Calculated properties

[PBEsol+SOC] MnI3 in P63/mcm, No. 193: maximum local spin moment = 3.821 μB, max. abs. orbital moment on a single atom = 0.095 μB
[GAM] alpha-SnSe, +3.6% shear, axes [100] and [010]: CBM effective mass = 0.18 mₑ
[SevenNet-l3i5 (machine-learned potential)] ScTa2Ga4 in I4/mmm, No. 139, biaxially strained by +1.5% in the (001) plane, cell otherwise fixed: energy relative to the unstrained structure = 5.949 meV/atom, mean in-plane normal stress in the tension-positive convention = 3.452 GPa
[r2SCAN+D3(BJ)] TiSnTaS6 in P3m1, +1% uniaxial strain along [11-20]: length of lattice vector a = 3.484 angstrom, c = 17.53 angstrom, ρ = 4.838 g/cc, mean NN distance = 2.479 angstrom, minimum first-shell distance around Ti = 2.431 angstrom, longest Ti bond length in the first coordination shell = 2.445 angstrom
[DFT-PBEsol] Sr2NiO3F in P4/nmm: D(E) averaged from about 0.4 eV below to about 0.4 eV above E_F = 0.314 states/eV per atom, spin polarization near the Fermi level = 19.72 %, VRH shear modulus G = 53.61 GPa, Young's modulus (Voigt–Reuss–Hill average) = 139.0 GPa, elastic stiffness constant C11 = 197.2 GPa, elastic stiffness constant C12 = 82.41 GPa
[DFT-PBEsol] Sr2OsBiO6 in R-3, on the lattice of Ba2OsBiO6: net magnetization = 0.30 μB per atom
[r2SCAN0] ZnS in P3m1, No. 156, at 2 GPa: calculated energy band gap = 4.42 eV; vs experimental value: ZnS (phase not stated) at ambient pressure: band gap 3.68 eV (bulk, approximate value)
[DFT-r2SCAN] MgCd2Hg2Se5 in R3m, No. 160: formation energy = -0.68 eV atom⁻¹
[DFT-r2SCAN] LiReO4 in I41cd, No. 110: atomic volume = 14.7 Å^3/atom; vs experimental value: LiReO4 (P-1): volume 14.47 Å³/atom (diffraction)
[OFR2] LaCuIn in P63/mmc, No. 194: D(E) averaged from about 0.2 eV below to about 0.2 eV above E_F = 1.007 states/eV per atom
[PET-OMat-S (machine-learned potential)] In3Al2Sb4As in Imm2, No. 44 (remark: without LO-TO splitting): ω_max(Γ) = 309 cm^-1
[DFT-r2SCAN] Mg2CuAl in P63/mmc, No. 194: length of lattice vector a = 4.355 angstrom, c = 8.422 angstrom, ρ = 3.340 g/cc, mean NN distance = 2.653 angstrom